Q: What does r2SCAN meta-GGA give for monoclinic AgAl<sub>3</sub>As<sub>2</sub>Te<sub>2</sub> (Cm)?
A: The electronic contribution to the dielectric constant is 8.50, the min ω<sub>opt</sub>(Γ) is 29 cm-1 and the highest zone-centre vibrational frequency including the LO shift is 392 cm-1.

Q: What does r2SCAN meta-GGA give for cubic Laves phase CaPt<sub>2</sub>?
A: The cell volume per atom is 18.7 Å3/atom.

Q: What does phonons alone in r2SCAN, at 300 K give for monoclinic NbPd<sub>2</sub>Te<sub>3</sub> (P2<sub>1</sub>/m)?
A: The electron MFP at room temperature from r²SCAN is 3.3 nm.

Q: What does r2SCAN meta-GGA give for trigonal SrFeSbO<sub>6</sub> (P312)?
A: The site magnetic moment (max.) is 2.36 μ_B, the μ_0M_s is 0.00 T and the energy gain of the FM state over the most stable alternative spin configuration is -8 meV per magnetic atom.

Q: What does r2SCAN meta-GGA give for FeCo5Ga2 (I4/mmm)?
A: The E<sub>f</sub> is -0.13 eV atom⁻¹.

Q: What does r2SCAN meta-GGA give for a stannite Cu<sub>2</sub>HgSiTe<sub>4</sub>(102) slab (I-42m)?
A: The surface formation energy is 0.35 J m⁻².

Q: What does r2SCAN, for the best-conducting or the mean polarisation give for cubic Zr<sub>32</sub>C<sub>31</sub> (Pm-3m) (remark: above a zero of ε1 at 0.83 eV that is too damped to count)?
A: The energy of the first plasmon for the polarisation of highest conductivity or averaged over polarisations is 16.00 eV.

Task: estimate the r2SCAN meta-GGA result for Ca3Re4Ge4 (I-43m).
Answer: bulk modulus B<sub>0</sub> 111 GPa

Task: estimate the DFT-LDA result for Ru2Si (Pnma).
Answer: E<sub>f</sub> -0.42 eV atom⁻¹

Q: What does r2SCAN meta-GGA give for BiSbTe2 (P3m1) (remark: only rough, in a semimetal)?
A: The second-largest principal plasma energy ħω_p as a fraction of the largest is 0.93.

Task: estimate the r2SCAN+rVV10 result for monoclinic Cd<sub>4</sub>SiSe<sub>6</sub> (Cc).
Answer: cell volume per atom 26.0 Å3/atom
Experiment gives it a volume of 25.83 Å³/atom (diffraction).

Q: What does r2SCAN+rVV10 give for tetragonal PaP<sub>2</sub> (P4/nmm)?
A: The E<sub>f</sub> is -1.17 eV atom⁻¹.

Q: What does PBEsol, with the gap widened to HSE06's give for ErZnAsO (P4/nmm) (remark: 4f levels left out)?
A: The high-frequency dielectric constant with the band gap corrected to the HSE06 value is 9.4 and the static permittivity ε<sub>s</sub> (HSE06-corrected band gap) is 30.3.

Task: estimate the DFT (PBEsol) result for La<sub>2</sub>Hf<sub>2</sub>O<sub>7</sub> pyrochlore.
Answer: E<sub>f</sub> -3.60 eV atom⁻¹

Q: What does r2SCAN meta-GGA give for cubic La<sub>3</sub>YO<sub>6</sub> (Ia-3) (gap: HSE06, wavelength: 589, thickness: 500)?
A: The calculated Kane energy E<sub>P</sub> of the lowest direct interband transition is 0.42 eV.

Q: What does r2SCAN meta-GGA give for Li6TlPb3 (P21/m)?
A: The mass density is 6.93 g/cm3, the signed distance to the hull of all other phases (positive above) is 14 meV per atom, the cohesive energy per atom is 2.32 eV atom⁻¹ and the DOS(E<sub>F</sub>) is 0.24 per eV per atom.